First-principles data

Ni3Ga [Pm-3m, cubic] was studied in r²SCAN+rVV10, where its net magnetic moment equals 0.2 μB per atom. In experiments on Ni3Ga (Pm-3m), the saturation moment per atom is 0.029 μB (doped with 0.1 at.% Fe; printed per Fe atom, magnetization).

Within PBEsol, Ti3Cu [Fm-3m, cubic] is found to have a net magnetic moment of 0.2 μB per atom.

Within TPSS, Fr2MoOCl5 [I4mm, tetragonal] is found to have a net magnetic moment of 0.1 μB per atom.

ordered MnS0.25Te0.75 [R3m, rhombohedral] (at the lattice parameters of Zn4STe3) was studied in r2SCAN, where its net magnetic moment equals 2.5 μB per atom.

Within optB88-vdW, trirutile-type NiTa2O6 is found to have a net magnetic moment of 0.2 μB per atom.

Within LDA, Fe3As2 [P-3m1, trigonal] is found to have a net magnetic moment of 0.1 μB per atom.

LuTi2Mn3 [P4/mmm] was studied in r2SCAN (remark: doubtful), where its net magnetic moment equals 1.1 μB per atom.

Within TM, VSeCl [C2/m, monoclinic] (at the lattice parameters of VSCl) is found to have a net magnetic moment of 0.1 μB per atom.

VRuPtAu [Pmmm] was studied in LDA, where its net magnetic moment equals 0.1 μB per atom.

YCo4Ga [F-43m, cubic] (uniaxially strained by -3% along [001], zero transverse strain) was studied in PBEsol, where its net magnetic moment equals 0.6 μB per atom. In experiments on unstrained YCo4Ga (alloy, P6/mmm), the saturation moment per atom is 0.7167 μB (4 K, magnetisation to 9 T).

Within SCAN+rVV10, CsCl-type ZnMn (at the lattice parameters of TaMn) is found to have a net magnetic moment of 1.9 μB per atom.

Within AM05, TiNb2Mn3 [P4/mmm] (-1% uniaxial strain along [100]) is found to have a net magnetic moment of 0.1 μB per atom.

Mn3Ir [Pm-3m, cubic] was studied in optB86b-vdW (remark: doubtful), where its net magnetic moment equals 0.3 μB per atom.

Co2AlSi [P4/mmm, tetragonal] was studied in r2SCAN, where its net magnetic moment equals 0.3 μB per atom.

Within LAK, Mn2RuC6N6 [P-31m, trigonal] (remark: not the ground state) is found to have a net magnetic moment of 0.7 μB per atom.

MnCu2Al [Fm-3m, cubic] (at the lattice parameters of MnNi2Al) was studied in HSE06, where its net magnetic moment equals 1.0 μB per atom. Experiment gives unstrained MnCu2Al (L2_1 (Heusler), Fm-3m) a saturation moment per atom of 1 μB (approximate, per Mn atom, fully ordered, extrapolated to 0 K).

Within mBEEF, Pb2FeNbO6 [P4/mmm] is found to have a net magnetic moment of 0.5 μB per atom.

Within GAM, ScRuNiGa [F-43m, cubic] (at the lattice parameters of ScRuNiAl) is found to have a net magnetic moment of 0.0 μB per atom.

Within LDA, NaCrTiS4 [Cm] is found to have a net magnetic moment of 0.4 μB per atom.

RbRuF6 [R-3m] was studied in RS-DDH, where its net magnetic moment equals 0.4 μB per atom.

Sr2Fe2OSe2F2 [I4/mmm, tetragonal] (pressure: 12 GPa) was studied in PBEsol+SOC, where its net magnetic moment equals 0.7 μB per atom.

GdHAt2 [P6_3/mmc, hexagonal] was studied in rVV10+SOC, where its net magnetic moment equals 1.7 μB per atom.

Within r2SCAN, FeIrRh3 [Cm, monoclinic] (remark: not the ground state) is found to have a net magnetic moment of 0.8 μB per atom.

Within HSE06, AgErTe2 [R-3m] is found to have a net magnetic moment of 0.8 μB per atom.

ordered Ba0.5Sr0.5FeN3 [Fm-3m, cubic] was studied in PBEsol+SOC, where its net magnetic moment equals 0.6 μB per atom.

Within r²SCAN+rVV10, FeCo2PtN [P4/mmm] is found to have a net magnetic moment of 1.3 μB per atom.

Ca2VO4 [I4/mmm, tetragonal] was studied in PBEsol+SOC, where its net magnetic moment equals 0.1 μB per atom.

Sr2RuAlO6 [Fm-3m, cubic] was studied in HSE12s (remark: not the ground state), where its net magnetic moment equals 0.3 μB per atom.

Within PBEsol, L12 Ni3Co [Pm-3m] is found to have a net magnetic moment of 0.9 μB per atom. In the lab, Ni3Co (Fm-3m) shows a saturation moment per atom of 0.9 μB (extrapolated to 0 K and infinite field, magnetic induction).

Sc2CoIn [P4/mmm, tetragonal] was studied in WC, where its net magnetic moment equals 0.2 μB per atom.

TaMn3Ge2C2 [P3m1] was studied in HSE06, where its net magnetic moment equals 1.3 μB per atom.

LaIrCo2 [R-3m, rhombohedral] (at the lattice parameters of LaFeCo2) was studied in optB86b-vdW, where its net magnetic moment equals 0.5 μB per atom.